DFT results

Al6P5As (space group P-4m2), neutral arsenic-on-phosphorus antisite defect (site 3 of 3), 48 atoms per supercell, pure elements as reference by PBE (remark: doubtful: it includes the strain energy of another functional's geometry) → defect formation energy 0.39 eV
PtSTe (space group P-3m1), antimony atom occupying a tellurium lattice site, substitution level 1/8 by r2SCAN+D3(BJ) → substitution energy 0.10 eV
Sn2GeSeTe2 (space group P3m1), antimony atom occupying a tellurium lattice site (next to 3 Ge and 3 Sn), substitution level 1/8 by PBEsol → lattice constant a 4.225 Å, lattice constant c 10.73 Å, mean distance from the doped site to its 6 nearest neighbours 2.984 Å, change in volume per atom -1.009 %
L10 PtPd, neutral palladium-on-platinum antisite defect, 32-atom supercell at -0.5% (001) epitaxial strain by PBEsol → mean outward shift of the defect site's first shell of neighbours 0.002 Å, largest shift of a host atom 0.013 Å
TaWS3Se (space group P3m1), bismuth atom occupying a selenium lattice site (next to 3 W), substitution level 1/6 by r2SCAN+D3(BJ) → lattice constant a 3.280 Å, lattice constant c 25.06 Å, mean distance from the doped site to its 3 nearest neighbours 2.916 Å, change in volume per atom 0.928 %
Ti2N (space group R-3m), (11-20) face, 6.0 Å thin film by PBE (remark: doubtful: it includes the strain energy of another functional's geometry) → surface energy 2.69 J/m2
ordered Cd0.5Hg0.5S (space group P-4m2) by PBEsol → theoretical gap between filled and empty levels 0.144 eV
cubic PbF2, (111) face, 13.8 Å thin film by PBE → mean distance to the nearest neighbour 2.507 Å, distance between the film's outermost nuclei 11.74 Å, shortest distance between two atoms 2.474 Å
IrCo (space group R-3m), neutral Co-on-Ir antisite, under -1.5% of biaxial strain in the (0001) plane ({111} on the underlying cubic axes), 32-atom cell by PBE (remark: not the ground state) → density of states within about 0.4 eV of the Fermi level 1.389 states/eV per atom, spin polarisation near the Fermi level -17.20 %, net spin moment of the cell 28.49 μB, largest spin moment on one atom 1.601 μB
Ba2HfPbO6 (space group P4/mmm) by PBEsol → volume 15.0 Å³/atom
H4MgCdO4 (space group C2/m) by LDA → hole mass (harmonic mean over directions) 1.154 m_e
cubic CsPbBr3 (space group Pm-3m) by PBE+D3(BJ) → hole mass (harmonic mean over directions) 0.161 m_e; vs experiment: CsPbBr3 (Pnma): hole mass 0.24 m_e (single crystal, angle-resolved photoelectron spectroscopy)
FePd (space group R-3m) by PBEsol → volume 13.3 Å³/atom
TiWTaC3 (space group P3m1), (11-20) face, 7.7 Å thin film by PBEsol → mean distance to the nearest neighbour 2.081 Å, distance between the film's outermost nuclei 6.364 Å, shortest distance between two atoms 2.009 Å
AuCu, (110) film, about 10 Å thick, with Zn for the outermost Au by PBE → work function 4.28 eV
ordered Ga0.75Al0.25As (space group Cm), (010) face, 4.1 Å thin film by HSE06@PBE → electron affinity 3.44 eV